{"formula": "MoS8TaW2", "sg": "#8", "case": "As-on-S substitution (As_S) (site 1 of 8), 1 out of 32", "xc": "GFN1-xTB (tight binding)", "density of states within about 0.4 eV of the Fermi level [states/eV per atom]": 0.524}
{"formula": "Fe3Sn(10-10) slab", "sg": "#194", "case": "thickness t = 9.3 Å", "xc": "DFT-HSE06", "calculated band gap [eV]": 0.00}
{"formula": "EuOF", "sg": "R-3m", "case": "(0001) surface, 6.4 Å film", "xc": "BEEF-vdW", "work function [eV]": 5.80}
{"formula": "ordered AgTlS1.5Te0.25Se0.25", "sg": "#1", "xc": "DFT-r2SCAN", "density [g/cm³]": 6.303, "mean distance to the nearest neighbour [Å]": 2.567, "lattice constant a [Å]": 7.312, "lattice constant b [Å]": 7.356, "lattice constant c [Å]": 8.532, "mean distance from Se to its 4 nearest neighbours [Å]": 2.683}
{"formula": "PaO2", "sg": "Fm-3m", "case": "(110) surface, 7.6 Å film", "xc": "DFT-PBEsol", "calculated band gap [eV]": 0.00}
{"formula": "Co2Ga3Ni(1 1 0) slab", "sg": "#123", "case": "thickness t = 7.9 Å", "xc": "PBEsol+DMFT", "largest lasting moment of a d shell in the paramagnet [μB]": 0.529, "largest instantaneous moment of a d shell [μB]": 1.483, "mass enhancement of the quasiparticles": 1.696}
{"formula": "Zr2PtGe2", "sg": "C2/m", "xc": "SOGGA", "remark": "doubtful: it includes the strain energy of another functional's geometry", "formation energy [eV/atom]": -0.98}
{"formula": "Ga2InSe2Te", "sg": "#156", "case": "P-on-Te substitution (P_Te) (site 2 of 2), 1 out of 8", "xc": "HSE06+D3(BJ)", "calculated widest gap near the Fermi level [eV]": 0.528, "calculated gap between filled and empty levels [eV]": 0.000, "largest spin moment on one atom [μB]": 0.178}
{"formula": "Na4SnSe4", "sg": "P-421c", "case": "(001) surface, 3.6 Å film", "xc": "DFT-PBEsol", "ionization energy [eV]": 5.54}
{"formula": "Ca5MnP4", "sg": "#8", "case": "neutral Ca vacancy (V_Ca) (site 5 of 5), 30-atom cell, chemical potentials of the pure elements", "xc": "r2SCAN+rVV10", "remark": "not the ground state", "formation energy [eV]": 3.66}
{"formula": "K3H2F", "sg": "I4/mmm", "case": "neutral K vacancy (next to 4 F and 2 H), 30-atom cell", "xc": "AM05", "net spin moment of the cell [μB]": 1, "largest spin moment on one atom [μB]": 0.135}
{"formula": "Pd3Sn(1 0 0) slab", "sg": "#139", "case": "thickness t = 8.1 Å", "xc": "r2SCAN+SOC", "work function [eV]": 4.58}
{"formula": "DyCd2", "sg": "P6/mmm", "case": "(11-20) surface, 7.4 Å film", "xc": "DFT-PBEsol", "remark": "doubtful", "density of states within about 0.2 eV of the Fermi level [states/eV per atom]": 3.001}
{"formula": "Cl5Cs2MoO(1 0 0) slab", "sg": "#107", "case": "thickness t = 7.2 Å", "xc": "DFT-HSE06", "surface energy [J/m2]": 0.08}
{"formula": "FeCo3Pd2", "sg": "P3m1", "xc": "DFT-r2SCAN", "density of states within about 0.2 eV of the Fermi level [states/eV per atom]": 0.762, "spin polarisation near the Fermi level [%]": -65.09, "largest spin moment on one atom [μB]": 3.094}
{"formula": "alpha-hafnium(0001) slab", "case": "thickness t = 7.5 Å", "measured": "Hf (hcp, P63/mmc): work function = 3.9 eV (photoemission)", "xc": "DFT-PBEsol", "work function [eV]": 4.36}
{"formula": "CoRu3Sc4", "sg": "#139", "case": "neutral Sc vacancy (V_Sc), 32-atom cell, chemical potentials of the pure elements", "xc": "DFT-PBEsol", "formation energy [eV]": 4.98}
{"formula": "Ca6SeTe5", "sg": "#12", "xc": "DFT-PBEsol", "bulk modulus [GPa]": 42}
{"formula": "ordered Zr1.5Ti0.5NbSb", "sg": "#107", "xc": "r2SCAN+SOC", "volume [Å³/atom]": 20.4}
{"formula": "NbNi", "sg": "P4/mmm", "case": "(110) surface, 7.6 Å film", "xc": "DFT-r2SCAN", "surface energy [J/m2]": 2.43}
{"formula": "orthorhombic lanthanum yttrium oxide", "sg": "#62", "case": "Sr-on-Y substitution (Sr_Y), 1 out of 8", "xc": "DD-PBE0", "remark": "doubtful: the run may have ended in a false, metastable or unconverged electronic or spin state", "largest spin moment on one atom [μB]": 0.203}
{"formula": "alpha-titanium trichloride", "sg": "#148", "xc": "DFT (LDA)", "density of states within about 0.2 eV of the Fermi level [states/eV per atom]": 0.675, "spin polarisation near the Fermi level [%]": 97.12, "largest spin moment on one atom [μB]": 0.719}
{"formula": "Ca3Y", "sg": "P4/nmm", "case": "neutral Ca vacancy (site 2 of 3), 32-atom cell", "xc": "DFT-r2SCAN", "mean outward shift of the defect site's first shell of neighbours [Å]": -0.038, "largest shift of a host atom [Å]": 0.091}
{"formula": "HfSi2Ti2", "sg": "#127", "case": "neutral Ti vacancy (V_Ti), 30-atom cell, chemical potentials of the pure elements", "xc": "DFT-r2SCAN", "formation energy [eV]": 3.76}
{"formula": "BeCd4Te5", "sg": "#44", "case": "neutral Te vacancy (V_Te) (next to 1 Be), periodic cell with 30 atoms", "xc": "DFT-PBEsol", "calculated widest gap near the Fermi level [eV]": 1.065, "calculated gap between filled and empty levels [eV]": 1.065}
{"formula": "CoAgAl2", "sg": "Fm-3m", "xc": "WC", "density of states within about 0.2 eV of the Fermi level [states/eV per atom]": 0.573, "mean Fermi velocity [10⁵ m/s]": 5.252}
{"formula": "IrO4Ta(1 0 0) slab", "sg": "#12", "case": "thickness t = 11.9 Å", "xc": "PET-OMat-S+D3(BJ) (machine-learned potential)", "surface energy [J/m2]": 1.66}
{"formula": "C6Cr23", "sg": "#225", "case": "N-on-C substitution (N_C), 1 out of 6", "xc": "DFT (LDA)", "remark": "doubtful: it includes the strain energy of another functional's geometry", "substitution energy [eV]": -1.01}
{"formula": "bismuth sodium titanate (NaBiTi2O6)", "sg": "#99", "case": "Sn-on-Bi substitution (Sn_Bi), 1 out of 4", "measured": "undoped Bi0.5Na0.5TiO3 (rhombohedral perovskite, R3c): band gap = 3.3 eV", "xc": "DD-r2SCANH", "remark": "doubtful", "calculated widest gap near the Fermi level [eV]": 2.115}
{"formula": "CMo3N5NbW2", "sg": "#6", "xc": "DFT-PBEsol", "formation energy [eV/atom]": -0.57}
{"formula": "KMgSbCl6", "sg": "P312", "xc": "DFT-HSE06", "calculated smallest direct gap [eV]": 4.379}
{"formula": "ordered PtCoSi0.5Ge0.5", "sg": "#99", "case": "Al-on-Si substitution (Al_Si), 1 out of 4", "xc": "DFT-PBEsol", "density of states within about 0.4 eV of the Fermi level [states/eV per atom]": 0.984, "spin polarisation near the Fermi level [%]": -17.83, "net spin moment of the cell [μB]": 1.766, "largest spin moment on one atom [μB]": 0.309}